DFT results

monoclinic Sr4SiI4 in P21/m, #11; HSE06 under pressure (with r²SCAN+rVV10's cells and pressures); least direct HSE06 gap's slope with the logarithm of the volume 1.40 eV
rock-salt EuSe in Fm-3m; r²SCAN+rVV10; volume 28.1 Å³ per atom [experiment: volume = 29.66 Å³/atom (diffraction)]
Na2ZnCl4 in Fd-3m; r2SCAN; volume 23.3 Å³ per atom
monoclinic NaLu2HF6 in Cm, #8; r2SCAN; net moment 0.00 μB per atom